First-principles data

Task: estimate the PBEsol result for Al1 In1 P2 (#115).
Answer: Voigt–Reuss–Hill shear modulus 37.98 GPa, Hill Young's modulus E_H 97.77 GPa, elastic stiffness constant C11 136.3 GPa, elastic stiffness constant C12 35.41 GPa and elastic stiffness constant C13 59.49 GPa

Task: estimate the r²SCAN result for Al1 Ga1 N2 (#156) (+0.75% biaxial strain parallel to (11-20)).
Answer: mean atomic volume 11.0 A^3/atom

Task: estimate the LDA result for Ga4Se3S (P3m1) (+3.6% shear strain between [11-20] and [0001]).
Answer: harmonic average of the effective mass of holes over crystal directions 0.262 m_e

Task: estimate the r²SCAN+D3(BJ) result for LiBGeO4 (I-4) (+1.2% biaxial strain in the (001) plane).
Answer: mean atomic volume 10.0 A^3/atom
Experiment gives unstrained LiBGeO4 (I-4) a volume of 9.99 Å³/atom (diffraction).

Task: estimate the PET-OMat-S (machine-learned potential) result for an ultrathin sheet of lead(II) bromide.
Answer: enthalpy of formation -1.08 eV/atom

Task: estimate the GFN1-xTB (tight binding) result for Bi2 Se1 (#164) (+3% biaxial strain parallel to (10-10)) (remark: doubtful: the cells may differ in a second way, such as a distortion that only some of them made, so their differences needn't come from the stated change).
Answer: mean atomic volume 29.7 A^3/atom

Task: estimate the PBE result for Fe1 O2 Pb1 (#123).
Answer: magnetization M 0.96 μ_B/atom

Q: What does rev-vdW-DF2 give for Ge1 Sb2 Se2 Te2 (#160)?
A: The enthalpy of formation is -0.17 eV/atom.

Q: What does PBE give for an ultrathin sheet of Ge1 I2 La1 Y1 (both in-plane lattice constants changed by -0.75%) (remark: doubtful: the gap is so narrow that the bands may be inverted)?
A: The harmonic average of the effective mass of holes over crystal directions is 0.493 m_e.

Q: What does r²SCAN give for Cs2TiCl6 (Fm-3m)?
A: The computed direct band gap is 2.607 eV.

Task: estimate the PET-MAD-S 1.6 (machine-learned potential) result for Al3 B2 Ga1 N6 (#156).
Answer: mean atomic volume 9.1 A^3/atom

Q: What does PBE+U give for I3 Ni1 O9 (#143)?
A: The mean atomic volume is 15.1 A^3/atom.

Q: What does rev-vdW-DF2 give for Ca2 Ga1 In1 (#38)?
A: The computed E_gap is 0.00 eV.

Q: What does PBEsol give for Mo2 N2 Ta1 W1 (#11) (under uniaxial strain of +3% in the [100] direction)?
A: The DOS within ~0.4 eV of E_F is 0.331 states/eV per atom and the axial stress under uniaxial loading (tensile positive) is 11.28 GPa.

Task: estimate the r²SCAN result for O6 Ru1 Sr2 Zr1 (#123).
Answer: Fermi-level density of states 0.243 states/eV per atom, spin polarization near the Fermi level -90.17 % and maximum local spin moment 1.186 Bohr magnetons

Task: estimate the rev-vdW-DF2 result for W4SSe7 (P3m1) (+1.6% biaxial strain in the (0001) plane).
Answer: harmonic average of the effective mass of holes over crystal directions 0.964 m_e, E_strained − E_unstrained 7.083 meV atom⁻¹ and avg. in-plane stress (+ = tension) 3.498 GPa

Task: estimate the PBE+U result for Mn1 Na1 O5 V1 (#31).
Answer: cell length a 3.663 Å, unit-cell edge length b 4.972 Å and c-axis length 11.48 Å

Task: estimate the WC result for La1 P2 Ru2 (#139) (-2.4% biaxial strain parallel to (110)).
Answer: mean atomic volume 16.6 A^3/atom

Q: What does PBEsol give for PdAu4 (C2/m) (+3% biaxial strain in the (010) plane) (remark: doubtful)?
A: The E_strained − E_unstrained is 11.48 meV atom⁻¹.

Task: estimate the PBE result for C5 Nb3 Ta2 (#71).
Answer: DOS within ~0.2 eV of E_F 0.344 states/eV per atom

Q: What does PBEsol give for magnesium metagermanate (#155) (-2.4% biaxial strain parallel to (0001))?
A: The avg. in-plane stress (+ = tension) is -10.26 GPa.

Q: What does r²SCAN give for Al3 Ni2 (#166)?
A: The computed E_gap is 0.00 eV.

Q: What does PBEsol give for hafnium titanate (#119) (+2.4% biaxial strain parallel to (001)) (remark: without LO-TO splitting)?
A: The highest-frequency Γ mode without LO–TO splitting is 625 cm-1.

Q: What does PBEsol give for O5 Sn1 W1 (#6) (under uniaxial strain of -3.6% in the [001] direction)?
A: The average electron effective mass is 0.57 m_e.